{"compound": "monoclinic ordered W0.5Mo0.5O3", "space_group": "No. 6", "method": "r2SCAN, of the electrons alone", "birefringence": 0.386, "refractive index": 2.244}
{"compound": "monoclinic CrMoS4Sr", "space_group": "No. 6", "method": "r2SCAN+rVV10", "formation energy [eV per atom]": -1.27}
{"compound": "tetragonal MgO6Sr2Te", "space_group": "No. 87", "method": "a calculation of effective masses (r2SCAN on HSE06's structure, without spin-orbit coupling)", "hole mass in the lightest direction [mₑ]": 1.17, "hole mass in the heaviest direction [mₑ]": 2.85, "holes' distance to the next band at their edge [eV]": 0.00, "electrons' least distance to the next band, among the states near their edge [eV]": 2.48, "holes' least distance to the next band, among the states near their edge [eV]": 0.00}
{"compound": "rhombohedral PMW", "space_group": "No. 146", "method": "r²SCAN", "electron effective mass [electron masses]": 1.42}
{"compound": "rhombohedral Cl6PdSr", "space_group": "No. 166", "method": "r2SCAN+rVV10", "hole mass in the heaviest direction [mₑ]": 3.61, "holes' distance to the next band at their edge [eV]": 0.55, "electrons' least distance to the next band, among the states near their edge [eV]": 0.00, "holes' least distance to the next band, among the states near their edge [eV]": 0.39, "greatest mass of either carrier in any direction [mₑ]": 3.61, "greater of the two carriers' density-of-states masses [mₑ]": 2.84}
{"compound": "MnAgAs", "space_group": "P4/nmm", "method": "r2SCAN+rVV10", "density-of-states mass of the electrons [mₑ]": 0.13, "electron mass in the lightest direction [mₑ]": 0.11, "electron mass in the heaviest direction [mₑ]": 0.23, "electrons' distance to the next band at their edge [eV]": 1.24, "density-of-states mass of the holes [mₑ]": 1.78, "hole mass in the lightest direction [mₑ]": 1.04}
{"compound": "NASICON-type O12P3RbTi2", "method": "r2SCAN+rVV10", "volume [Å³ per atom]": 13.1, "experiment": "volume 12.97 Å³/atom (295 K, diffraction)"}
{"compound": "rhombohedral Cl3GeLi", "space_group": "No. 161", "method": "r²SCAN", "volume [Å³ per atom]": 22.8}